With TM, we obtain for rhombohedral Nb4C3P [R-3m, #166] a formation energy of -0.7 eV/atom.
With GGA-PBEsol, we obtain for orthorhombic Pb3CdSSe3 [Imm2, #44] (+2% [100] uniaxial strain, lateral dimensions fixed) an electron effective mass of 0.17 m_e.
With r²SCAN, we obtain for orthorhombic CdHg3S2TeSe [Imm2, #44] (ordered, space group Imm2, 50% unlike pairs) a volume of 29 Å³/atom.
With GGA-PBEsol, we obtain for trigonal SrCoInO6 [P-31c, #163] a calculated band gap of 0.0 eV.
Calculations on MgZn5O6 [C222] (+0.8% biaxial strain in the (010) plane) with vdW-DF-cx yield a hole mass (harmonic mean over directions) of 0.623 m_e.
Calculations on triclinic C10H10O4Se2 [P-1, #2] (lattice parameters set to C10H10O4S2 values) with DFT-LDA yield a calculated smallest direct gap of 2.653 eV.
Experiment gives ZrSe2 (1T, P-3m1) a band gap of 1.2 eV. With r2SCAN+rVV10, we obtain for ZrSe2 [R-3m] a calculated band gap of 0.6 eV.
With HSE, we obtain for Co2Ni2Cu3 [Imm2] (-1% uniaxial strain along [001]) a density of states within about 0.2 eV of the Fermi level of 0.340 states/eV per atom, a spin polarisation near the Fermi level of -33.91 % and a largest spin moment on one atom of 2.206 μB.
Calculations on cubic NaAg3HfTe4 [P-43m, #215] (+2.4% [001] uniaxial strain, lateral dimensions fixed) with HSE yield an electron effective mass of 0.65 m_e.
Calculations on tetragonal Pt5Sn2 [P4/mmm, #123] (uniaxial strain ∥ [110]: +2%) with SG4 yield a volume of 17 Å³/atom.
With HSEsol+SOC, we obtain for orthorhombic TaNbB4 [Pmmm, #47] a calculated band gap of 0.0 eV.
With HSE, we obtain for Sr2PtCoSi2 [P-4m2] (+0.8% biaxial strain in the (001) plane) a calculated band gap of 0.0 eV.